First-principles data

monoclinic MgHg5S5Se in Cm, #8; r2SCAN; volume: 26.0 Å³/atom
tetragonal Ag3TiAl4 in P4/mmm, #123; MACE-MPA-0 (machine-learned potential); volume: 16.4 Å³/atom
black P in Cmce; rVV10; volume: 20.4 Å³/atom; vs measured: volume 19.03 Å³/atom (293 K, diffraction)
tetragonal Ti3RePt2 in P4/mmm, #123; r2SCAN+rVV10; volume: 15.3 Å³/atom
tetragonal Ta5Rh in P4/mmm, #123, -2% biaxial strain in the (001) plane; PET-OMat-S (machine-learned potential); volume: 17.3 Å³/atom
laitakarite (Bi4Se3) in R-3m, -1.5% uniaxial strain along [1-100]; r2SCAN+D3(BJ)-ATM; volume: 30.7 Å³/atom; vs measured: unstrained Bi4Se3 (R-3m): volume 30.08 Å³/atom (diffraction)
rhombohedral Mg2Al3GaO8 in R-3m, #166; MACE-MPA-0+D3(BJ) (machine-learned potential); volume: 9.8 Å³/atom
rhombohedral MgZn3S2Te2 in R3m, #160; LDA; volume: 23.8 Å³/atom
tetragonal MgZn2O3 in I-4m2, #119, -0.75% biaxial strain in the (110) plane; PBEsol; volume: 11.8 Å³/atom
trigonal Rh2Al2Sn in P-3m1, #164; optB86b-vdW; volume: 16.9 Å³/atom
Bi2STeCl2 in P3m1, -1% uniaxial strain along [0001]; rVV10; volume: 30.8 Å³/atom
tetragonal ScSi2NbO8 in I-4m2, #119; PBEsol; volume: 10.4 Å³/atom
rhombohedral BaTiO3 in R3m, #160, +1% biaxial strain in the (10-10) plane; vdW-DF-C09; volume: 12.9 Å³/atom; vs measured: unstrained BaTiO3 (R3m): volume 12.83 Å³/atom (diffraction)
tetragonal VCoAs in P4/nmm, #129; PBEsol; volume: 12.8 Å³/atom
tetragonal Pb3S2Se in I4/mmm, #139; HSE06; volume: 27.5 Å³/atom
cubic AuIn2 in Fm-3m, #225; SevenNet-0 (machine-learned potential); volume: 24.9 Å³/atom; vs measured: volume 22.91 Å³/atom (diffraction)
tetragonal Mg2Sc2Cu in I4/mmm, #139; PET-MAD-S 1.6 (machine-learned potential); volume: 20.7 Å³/atom
β-SrCN2; OFR2; volume: 16.9 Å³/atom; vs measured: volume 17.12 Å³/atom (293 K, diffraction)
AuGaTe2 in P1; r2SCAN+D3(BJ); volume: 29.4 Å³/atom
trigonal Al3P2Sb in P3m1, #156, -1.6% uniaxial strain along [11-20]; r2SCAN; volume: 23.0 Å³/atom
K3F2Br in Immm; LDA; volume: 23.1 Å³/atom
trigonal Sc3As2S in P-3m1, #164; MACE-MPA-0 (machine-learned potential); volume: 19.7 Å³/atom
orthorhombic NaLi2Sb in Amm2, #38; PBEsol; volume: 29.9 Å³/atom
Ta4Nb4Ni3Pd in I4mm; r2SCAN; volume: 15.8 Å³/atom